Calculated properties

MACE-MPA-0 (machine-learned potential) predicts that the vanadium chromium phosphide V2CrP6 in P6/mmm (remark: doubtful: it relaxed to a cell whose proportions differ from the given one's by over 8%) has an atomic volume of 13.7 A^3/atom.
In experiments on Ag3AsO4 (P-43n), the band gap is 1.6 eV (powder). HSE06 gives Ag3AsO4 in C2/c a calculated energy band gap of 1.27 eV.
PBEsol gives MgLi2SnS4 in P-42m an atomic volume of 21.7 A^3/atom.
rVV10 predicts that XeCl2 in I4/mmm (remark: doubtful: two programs disagree under rVV10) has a calculated energy band gap of 2.33 eV.
r²SCAN predicts that CsBH2F2 in P1 has an electron band mass of 0.98 m₀.
rev-vdW-DF2 gives 1T-HfS2 in P-3m1 an electron band mass of 0.56 m₀.
PBEsol+U predicts that CuLaOS in P4/nmm has an electron band mass of 0.59 m₀.
vdW-DF-C09 gives ordered Ba3Mg0.5Hg0.5 in I4/mmm a DOS within ~0.2 eV of E_F of 1.246 states/eV per atom, a C11 of 28.84 GPa, a C12 of 17.26 GPa, a C13 of 20.03 GPa, a C33 of 16.53 GPa and a C44 of 15.80 GPa.
r²SCAN gives Mg2SiTe4 in I-42m a calculated energy band gap of 1.88 eV.
r²SCAN gives the barium potassium bismuth telluride BaKBiTe3 in P2_1/m a theoretical density of 5.330 g/cc, an average nearest-neighbor distance of 3.228 Å, a lattice constant a of 8.359 Å, a lattice parameter b of 4.722 Å, a lattice parameter c of 12.13 Å and a conventional-cell β of 90.32 °.
PBEsol+SOC gives Sc5Co4Sb in P4/mmm (no spin) a calculated energy band gap of 0.00 eV.
r2SCAN+SOC gives ordered La3Ga0.75Al0.25 in P4/mmm a heat of formation of -0.29 eV per atom.
MACE-MPA-0 (machine-learned potential) predicts that SnIrMn2Sc3Ge2 in Amm2 has an atomic volume of 17.6 A^3/atom.
rMS-RPBEl predicts that the Ag-Pd-Zn compound AgPd2Zn in Fm-3m has a DOS within ~0.2 eV of E_F of 0.194 states/eV per atom.
SevenNet-l3i5 (machine-learned potential) gives NiSr3N2O in P4/mmm (remark: not the ground state) a minimum optical phonon frequency ω_min at the Γ point (imaginary modes negative) of 80.77 cm⁻¹.
HSE06@PBE predicts that ordered Hf0.25Zr0.75O2 in P1 has a calculated E_g^dir of 6.107 eV.